## orthorhombic Lu-Au-Cu compound Lu2AuCu (space group Pmc21, #26)
DFT-HSE06 results
mean atomic volume: 21.9 A^3/atom

## Zr3Pt (space group Pm-3n)
DFT-r2SCAN results
mean atomic volume: 20.1 A^3/atom

## tetragonal O3PbTi
TPSS results
mean atomic volume: 12.5 A^3/atom
measured: volume 12.66 Å³/atom (90 K, diffraction)

## K3Ag3As2 (space group R-3m)
DFT-PBEsol results
mean atomic volume: 26.8 A^3/atom
measured: volume 27.64 Å³/atom (diffraction)